First-principles data

vdW-DF3-opt1 run on rock-salt CdSe finished: volume = 22.7 Å³/atom; vs measured: CdSe (P63mc): volume = 28.05 Å³/atom (diffraction)
HSE06 run on Zn₃Au₂Pt (P4/mmm) finished: volume = 15.4 Å³/atom
PBEsol run on Al₂FeMn (P4/mmm), ε_biax = +2% in the (100) plane, all other strains zero finished: density of states within about 0.2 eV of the Fermi level = 0.836 states/eV per atom, mean Fermi velocity = 2.471 10⁵ m/s, spin polarisation near the Fermi level = -56.34 %, largest spin moment on one atom = 2.294 μB, energy relative to the unstrained cell = 11.02 meV/atom, mean in-plane stress, positive in tension = 6.887 GPa
HSE06 run on K₂SF₄Cl₂ (I4/m) finished: formation energy = -1.73 eV/atom
BLYP run on Cd₂CaGeSi (I4mm) finished: density of states within about 0.2 eV of the Fermi level = 0.419 states/eV per atom
r2SCAN run on Ag2HgGeS2Se2 (Fmm2) finished: density = 5.943 g/cm³, mean distance to the nearest neighbour = 2.397 Å, lattice constant a = 8.065 Å, lattice constant b = 8.296 Å, lattice constant c = 11.88 Å, mean distance from the Ge site to its 4 nearest neighbours = 2.312 Å
AM05 run on HgKRbTe (F4̄3m) finished: volume = 36.4 Å³/atom
HSE06 run on AlCuNiIr (F4̄3m) (remark: without LO-TO splitting) finished: highest zone-center phonon frequency = 319 cm-1